Calculations on ZnO in #216 with PBE yield a mean atomic volume of 12.4 Å³/atom. When ZnO (P63mc) is measured, the volume is 11.90 Å³/atom (293 K, diffraction).
With LDA, we obtain for cubic SrTiO3 in Pm-3m a mean atomic volume of 11.5 Å³/atom. When SrTiO3 (Pm-3m) is measured, the volume is 11.91 Å³/atom (diffraction).
With LDA, we obtain for GeSiO4 in C2221 a mean atomic volume of 13.2 Å³/atom.
With PBE, we obtain for Zn4Te3S in #215 a mean atomic volume of 27.3 Å³/atom.